DFT results

Ni in Fm-3m / RPBE / magnetic moment per atom 0.64 Bohr magnetons per atom [measured: saturation moment per atom 0.61 μB (fcc)]
Fe₄CoPt₂Ni in Amm2 / DFT-PBEsol / magnetic moment per atom 1.68 Bohr magnetons per atom
W3VSe6Te2 in P3m1 / PBE+D3(BJ) / magnetic moment per atom 0.07 Bohr magnetons per atom
NiAs-type chromium(II) selenide, +5.4% shear deformation between [11̄00] and [0001] / DFT-PBE (remark: not the ground state) / magnetic moment per atom 1.90 Bohr magnetons per atom
NiPd in P3̄m1 / DFT (LDA) / magnetic moment per atom 0.48 Bohr magnetons per atom
Mn₂NAs in P6̄m2 / RPBE / magnetic moment per atom 0.88 Bohr magnetons per atom
Fe₃Ir₄Ni₂Si₃ in P3̄m1 / DFT-PBE / magnetic moment per atom 0.88 Bohr magnetons per atom
Fe3NiN in Pm-3m / DFT-PBEsol / magnetic moment per atom 1.54 Bohr magnetons per atom [measured: saturation moment per atom 1.43 μB (powder)]
CuCo₃Cr₄O₁₂ in R3 / DFT-r2SCAN / magnetic moment per atom 0.65 Bohr magnetons per atom
VNbO4 in P-421m / DFT-PBE / magnetic moment per atom 0.33 Bohr magnetons per atom
VSn₂PtS₈, two-dimensional (2D) nanosheet, ε_biax = +1.6% in plane / DFT-PBEsol / magnetic moment per atom 0.08 Bohr magnetons per atom
MnFe₃Ni₁₂ in P4/mmm, (001) in-plane biaxial strain of +1.6% / DFT-PBE / magnetic moment per atom 1.21 Bohr magnetons per atom